Computed values

corundum-type gallium oxide / PBEsol / static k value 15.0 [expt.: Ga2O3 (alpha, corundum, R-3c): static permittivity 18.01 (film, along c, 300 K, infrared ellipsometry with LST relation)]
orthorhombic Al2B3N4P in Imm2 / PBE (remark: doubtful) / static k value 10.9
monoclinic aluminum chloride (AlCl3) in C2/m, -1% uniaxial strain along [010] / PBE+D3(BJ) / static k value 5.6
trigonal Cd3Mg3S5Se in P3m1 / PBEsol / static k value 8.1
hexagonal KSrCO3F in P-6m2, +4.5% uniaxial strain along [0001], other dimensions held / PBE+D3(BJ)-ATM / static k value 11.6
rock-salt TlBr in Fm-3m, -1.2% uniaxial strain along [001] / PBEsol / static k value 18.1 [expt.: unstrained TlBr (cubic, Pm-3m): static permittivity 29.8 (298 K)]
cubic cesium hexafluorogermanate (Cs2GeF6) in Fm-3m / PBEsol / static k value 6.0
3R-MoSSe, -1% biaxial strain in the (0001) plane / PBE+D3(BJ) / static k value 14.2